Calculated properties

Cu₇Au₃ (space group C2/m) was studied in r2SCAN meta-GGA, where its lattice constant a equals 13.59 Å, its lattice constant b equals 3.776 Å, its lattice constant c equals 5.323 Å, its density equals 12.88 g/cm³, its mean distance to the nearest neighbour equals 2.606 Å and its β of the conventional cell equals 102.1 °.
Within SevenNet-0 (machine-learned potential), Au₂PtSc (space group P4/mmm) (remark: without LO-TO splitting) is found to have a highest zone-center phonon of 172 cm⁻¹.
carbon dioxide (CO₂) (space group P4₂/mnm) was studied in SevenNet-l3i5+D3(BJ) (machine-learned potential), where its energy relative to the Pa-3 structure equals 5.09 meV/atom.
Mn₂NbTe₆ (space group C2/m) (-1.6% (010) biaxial strain) was studied in rVV10, where its lattice constant a equals 14.81 Å, its lattice constant b equals 3.795 Å, its lattice constant c equals 8.817 Å, its density equals 6.891 g/cm³, its mean distance to the nearest neighbour equals 2.664 Å and its shortest distance from Mn to its first shell of neighbours equals 2.616 Å.
Within r2SCAN meta-GGA, InTaF₃ (space group Pm3̄m) (remark: doubtful: a missing or small moment may come from starting with too little spin, or none) is found to have a reflectance at 589 nm of 67.52 %, a refractive index at 589 nm of 0.479, an extinction coefficient at 589 nm of 1.926, a refractive index at 193 nm of 1.139 and an extinction coefficient at 193 nm of 0.581.
Within SevenNet-l3i5 (machine-learned potential), GaB5P6 (space group P3m1) (remark: without LO-TO splitting) is found to have a highest zone-center phonon of 795 cm⁻¹.
C9H10As2 (space group P21) was studied in rVV10 (remark: doubtful), where its hole mass (harmonic mean over directions) equals 3.139 m_e.
Within HSE06 hybrid DFT, Al₄Co₆Rh₃Ag₃ (space group Cm) is found to have a calculated band gap of 0.00 eV.
chalcostibite copper antimony disulfide (under 4.5 GPa) was studied in HSE06 hybrid DFT, where its volume equals 19.5 Å³ per atom. As measured, CuSbS2 (Pnma) at ambient pressure has a volume of 20.70 Å³/atom (diffraction).
ordered ScAs₀.₅Sb₀.₅ (space group R3̄m) ((101̄0) in-plane biaxial strain of +1.5%, no out-of-plane cell relaxation) was studied in r2SCAN meta-GGA, where its mean distance to the nearest neighbour equals 2.817 Å, its shortest distance from Sb to its first shell of neighbours equals 2.942 Å and its longest distance from Sb to its first shell of neighbours equals 2.960 Å.
InTi₂Si (space group P4/mmm) was studied in HSE12s, where its calculated band gap equals 0.00 eV.
α-AuTi ((001) in-plane biaxial strain of +2%, no out-of-plane cell relaxation) was studied in rSCAN, where its density of states within about 0.2 eV of the Fermi level equals 0.532 states/eV per atom, its mean Fermi velocity equals 3.983 10⁵ m/s, its energy relative to the unstrained cell equals 13.29 meV/atom and its mean in-plane stress, positive in tension equals 6.199 GPa.
Within r2SCAN meta-GGA, Al₆W₂Nb (space group C222) (under 6 GPa) is found to have a lattice constant a of 4.820 Å, a lattice constant b of 8.347 Å, a lattice constant c of 6.753 Å, a density of 7.608 g/cm³, a mean distance to the nearest neighbour of 2.616 Å and a mean distance from the Nb site to its 10 nearest neighbours of 2.745 Å.
Within PET-OMat-S (machine-learned potential), CuAuBa₂As₂ (space group P6̄m2) (under 8 GPa) is found to have a volume of 24.0 Å³ per atom.
Within SevenNet-0 (machine-learned potential), RuBa₂LiO₆ (space group Fm3̄m) is found to have a volume of 13.6 Å³ per atom.
Within PET-OMat-S (machine-learned potential), Al₃AgPr (space group I4mm) (+1.5% (100) biaxial strain) is found to have an energy relative to the unstrained cell of 3.808 meV/atom and a mean in-plane stress, positive in tension of 1.917 GPa.
NiPtCu12 (space group P-1) was studied in GFN1-xTB (tight binding), where its volume equals 14.0 Å³ per atom.
Within SCAN0, Zn2Cd3S3Te2 (space group R3m) is found to have a calculated smallest direct gap of 1.538 eV.
Within optB88-vdW, Sr3As2 (space group R-3c) is found to have a formation energy of -1.31 eV per atom. In experiments on Sr3As2 (phase not stated), the formation enthalpy is -147.3 kcal/mol (298 K).
Within GGA-PBEsol, Co2Pt (space group C2/m) (spins 90° spiral) is found to have a largest spin moment on one atom of 1.363 μB, an energy relative to the parallel start of 214.0 meV per Co atom and a density of states within about 0.4 eV of the Fermi level of 1.828 states/eV per atom.
Within PET-MAD-S 1.6 (machine-learned potential), PtAgRbF₆ (space group P312) (remark: without LO-TO splitting) is found to have a highest zone-center phonon of 588 cm⁻¹.
ordered Hf₀.₅Ti₀.₅GeO₄ (space group I4̄) (+0.8% (001) biaxial strain) was studied in rSCAN, where its calculated band gap equals 2.91 eV.
Within PET-OMat-S (machine-learned potential), Pb₂Li₂YCa (space group P3̄m1) is found to have a formation energy of -0.51 eV per atom.
Al₂Se₅ (space group C2/m) (under 3 GPa) was studied in r2SCAN+D3(BJ), where its volume equals 22.5 Å³ per atom.